compound & symmetry & expt. & method & remark & result \\
\hline
LiPbAs & P6$_3$mc, No. 186 & - & r2SCAN & - & calculated minimum direct band gap 1.02 eV \\
SrHf$_2$Se$_4$ & P2/m, No. 10 & - & r2SCAN+rVV10, from the optical spectrum & - & free-carrier plasma energy 3.82 eV \\
Cs$_2$SnGeBr$_6$ & P2$_1$/m, No. 11 & - & r2SCAN & - & crystal density 3.88 g/cm³; energy relative to the most stable decomposition products 16 meV/atom; crystal binding energy relative to isolated atoms 2.94 eV atom⁻¹ \\
Zn(SeCN)$_2$ & P2$_1$2$_1$2$_1$, No. 19 & - & r2SCAN & - & mean atomic volume 24 Å³ per atom \\
PbTaSe$_2$ & P$\bar{6}$m2, No. 187 & band gap = 0 eV (a metal, no gap) & r2SCAN+rVV10 & - & calculated bandgap energy 0.0 eV \\
cotunnite-type SnCl$_2$ & Pnma, No. 62 & - & an independent-particle absorption spectrum (r2SCAN+rVV10, shifted to HSE06's gap) & - & Δn(589 nm) 0.104; index of refraction at 589 nm 2.29; calculated energy of the absorption threshold above the fundamental gap 0.26 eV \\
KGe$_2$N$_3$ & Cmc2$_1$, No. 36 & - & HSE06 & - & mean atomic volume 13 Å³ per atom \\
LiBiO$_2$ & Pccm, No. 49 & - & HSE06 & - & calculated bandgap energy 3.1 eV \\
Li$_3$AuSe$_2$ & R$\bar{3}$c, No. 167 & - & r2SCAN+rVV10 & - & ΔE$_f$ -1.0 eV atom⁻¹ \\
Na2TeO4 & Imma & - & r2SCAN & without LO-TO splitting & maximum zone-center phonon frequency (no LO-TO splitting) 780 cm⁻¹ \\
LiFeIr$_2$ & P4/mmm, No. 123 & - & r2SCAN & - & crystal density 14.78 g/cm³; energy relative to the most stable decomposition products 124 meV/atom; crystal binding energy relative to isolated atoms 5.24 eV atom⁻¹; Fermi-level density of states 0.68 per eV per atom \\
ZnGa2GeO6 & Pna21 & - & r2SCAN & - & ΔE$_f$ -1.9 eV atom⁻¹ \\